Calculations on Sr3GaN3 in P63/m with r²SCAN+rVV10 yield a volume per atom of 18.9 Å³/atom. Experiment gives it a volume of 19.25 Å³/atom (235 K, diffraction). With r2SCAN, we obtain for Zr3Al2Si in C2/c, no. 15 a volume per atom of 19.2 Å³/atom. With r2SCAN, we obtain for Al5B8 in I4/mmm, no. 139 a volume per atom of 9.9 Å³/atom. Calculations on Cu4Mg3TeO8 in C2/m with HSE06 yield a volume per atom of 12.0 Å³/atom.